Crystal  Symmetry  Case  Method  V/N [Å^3/atom]  experiment
orthorhombic SnPb3S2Se2  Pmmm  [100] axis strained uniaxially by -2%  PBE  27.9  -
monoclinic ordered Ge0.8125Si0.1875  Cm  [010] axis strained uniaxially by -0.5%  PET-OMAD-S (machine-learned potential)  22.1  -
orthorhombic NiPtCoFe  Pmmm  (001) plane strained biaxially by +1%  PBEsol  12.1  -
rhombohedral Co3RuGeSi3  R3  [11-20] axis strained uniaxially by +1.6%  PBE  12.0  -
Mo  -  -  LDA  15.1  volume = 15.58 Å³/atom (diffraction)
AlB7P8  Imm2  -  LDA  16.3  -
CdZnSSe  P3m1  -  PBE  25.1  -
Cs2SrV4O12  P4/mmm  -  r2SCAN  18.6  volume = 18.40 Å³/atom (diffraction)